Computed values

At the HSE06 level, NbRhP in Pnma, no. 62 shows a density of states within about 0.4 eV of the Fermi level of 0.430 states/eV per atom.

According to rev-vdW-DF2, tantalum at the molybdenum position (TaMo) in H2MoO3Cl2 in Pmn21, no. 31 (1/4 substitution) has a substitution energy of -0.56 eV.

At the r2SCAN level, the Mg2YCu2Ge2 (11-20) surface in R-3m, no. 166 (6.3 Å thick layer) (remark: doubtful: the cells may differ in a second way, such as a distortion that only some of them made, so their differences needn't come from the stated change) shows a work function of 4.23 eV.

According to SOGGA, a (001) film of ZrMnGe (about 14 Å thick (on the ordered crystal's own axes), with Ta for the outermost Zr) has a density of states within about 0.2 eV of the Fermi level of 0.672 states/eV per atom, a spin polarisation near the Fermi level of 27.53 % and a largest spin moment on one atom of 0.285 μB.

At the PET-OMat-S (machine-learned potential) level, aluminum at the cobalt position (AlCo) (site 1 of 3) in RhCo7 in P-6m2, no. 187 (1/21 substitution) shows a substitution energy of -0.84 eV.

According to mBJ, a neutral interstitial neon atom (Ne_i) in BaCrSeO6 in C2, no. 5 (cell size N_atoms = 27) has a calculated widest gap near the Fermi level of 2.395 eV and a calculated gap between filled and empty levels of 2.395 eV.

At the PET-OMAD-S (machine-learned potential) level, the ZnAlSbTe (11-20) surface in R3m, no. 160 (4.3 Å thick layer) shows a surface energy of 0.41 J/m2.

According to PET-MAD-S 1.6 (machine-learned potential), Y5ScSiSe3S2 in Cm, no. 8 has a volume of 22.7 Å³/atom.

At the HSE06 level, the TaNiGa (10-10) surface in P-62m, no. 189 (16.3 Å thick layer) shows a calculated band gap of 0.00 eV.

According to AM05, P substituting for Sb in ZnSnSb2 in I-42d (1 in 16) has a calculated gap between filled and empty levels of 0.064 eV.

According to r2SCAN-L, a neutral aluminum-site vacancy (VAl) in Al2TeSe4 in I4/m, no. 87 (28-atom supercell, elemental reference states) has a formation energy of 4.30 eV.

At the PBEsol level, the (110) surface of Heusler HfPd2Sn in Fm-3m (9.2 Å film) shows a work function of 4.28 eV.

At the PBEsol+SOC level, copper at the cadmium position (CuCd) (site 1 of 2) in Mg5Cd3S8 in P-4, no. 81 (1/6 substitution) shows a calculated widest gap near the Fermi level of 1.946 eV and a calculated gap between filled and empty levels of 0.000 eV.

According to HSE06, a (10-10) film of LiYCu2P2 (about 14 Å thick, with Ag for the outermost Cu) has a work function of 4.31 eV.

At the LDA level, SnO2 in Fd-3m, no. 227 shows a volume of 14.4 Å³/atom. Experimentally, SnO2 (P42/mnm) has a volume of 11.97 Å³/atom (diffraction).

According to vdW-DF-C09, L12 TiIr3 (remark: doubtful: it includes the strain energy of another functional's geometry) has a formation energy of -0.74 eV/atom.

According to r2SCAN+D3(BJ), Pd substituting for Ta (site 2 of 2) in 6R-TaSe2 in R3m (1 in 8) has a lattice constant a of 3.454 Å, a lattice constant c of 38.28 Å, a mean distance from the doped site to its 6 nearest neighbours of 2.644 Å and a change in volume per atom of 0.443 %.

At the GW (G0W0 from HSE06) level, NaAgF2 in P63/mmc, no. 194 shows a calculated widest gap near the Fermi level of 5.018 eV and a calculated gap between filled and empty levels of 5.018 eV.

According to PET-OMat-S (machine-learned potential), the Pd4NiIn5 (110) surface in P4/mmm, no. 123 (9.0 Å thick layer) has a surface energy of 0.75 J/m2.

At the PBEsol level, a neutral arsenic-site vacancy (VAs) (site 5 of 8) in In5Al3As8 in Cm, no. 8 (32-atom supercell, elemental reference states) shows a formation energy of 2.79 eV.

According to r2SCAN, Pt2Ge in Pnma, no. 62 has a density of 16.36 g/cm³, a mean distance to the nearest neighbour of 2.456 Å, a lattice constant a of 6.647 Å, a lattice constant b of 3.520 Å, a lattice constant c of 8.033 Å and a mean distance from Pt to its 13 nearest neighbours of 2.927 Å.

At the r2SCAN level, Sr2Sn2Bi in Cmmm, no. 65 shows a formation energy of -0.70 eV/atom.

According to PBEsol, a thin (10-10)-oriented layer of Ti2Sn (~8 Å thick, outermost Sn replaced by Ga) has a magnetic moment of 0.15 μB/atom.

According to TASK, the (101) surface of BaLa4 in I4/mmm (7.3 Å film) has a density of states within about 0.2 eV of the Fermi level of 1.378 states/eV per atom.

According to r2SCAN+SOC, HfZr4In in P2/m, no. 10 has a volume of 22.6 Å³/atom.

According to r2SCAN+SOC, a neutral interstitial helium atom (He_i) in Ta2NbMoB4 in Amm2, no. 38 (cell size N_atoms = 24) has a density of states within about 0.4 eV of the Fermi level of 0.333 states/eV per atom.

At the PBEsol level, a neutral Y vacancy in Y2C electride in R-3m (36-atom cell) shows a density of states within about 0.4 eV of the Fermi level of 0.808 states/eV per atom.

According to r2SCAN, the (100) surface of TiNb3C2N2 in I4/mmm (4.4 Å film) has a surface energy of 1.54 J/m2.

According to r2SCAN+SOC, the (001) surface of LaPdSn in Pnma (4.0 Å film) has a density of states within about 0.2 eV of the Fermi level of 0.740 states/eV per atom.

At the PBEsol level, TiW7O16 in P1, no. 1 shows a calculated band gap of 0.00 eV.

According to LDA, Mg2CdZnSe4 in Cm has a calculated widest gap near the Fermi level of 1.282 eV and a calculated gap between filled and empty levels of 1.282 eV.

According to WC, a thin (100)-oriented layer of Pd2Au2Bi (~14 Å thick, indexed on the ordered crystal's axes, outermost Au replaced by Cu) has a work function of 4.49 eV.